First-principles data

compound	symmetry	system	theory	mean atomic volume [Å³ per atom]	experimental value
SrSnO3	R-3c	-	MACE-MPA-0+D3(BJ) (machine-learned potential)	13.5	SrSnO3 (Pnma): volume = 13.07 Å³/atom (diffraction)
Al4N3P	Cm	-	PET-OMat-S (machine-learned potential)	12.8	-
Li₂AlIrO₄	P2/m, no. 10	+2% biaxial strain in the (100) plane	MACE-MPA-0 (machine-learned potential)	9.3	-
ordered Mg₀.₂Zn₀.₈Se₀.₄Te₀.₆	I4̄m2, no. 119	-2.4% uniaxial strain along [001]	DFT-PBEsol	26.3	-
PSI	P3m1, no. 156	-	PET-OMat-S+D3(BJ) (machine-learned potential)	24.1	-
ordered Ga₀.₂Al₀.₈P₀.₂Sb₀.₈	R3m, no. 160	+1% biaxial strain in the (0001) plane	r²SCAN+SOC	27.9	-
ordered Sn₀.₇₅Ge₀.₂₅S₀.₅Se₁.₅	P3m1, no. 156	+1.6% biaxial strain in the (0001) plane	MACE-MPA-0+D3(BJ) (machine-learned potential)	24.3	-
CrNi₅	Cmmm, no. 65	-	DFT (r2SCAN)	10.8	-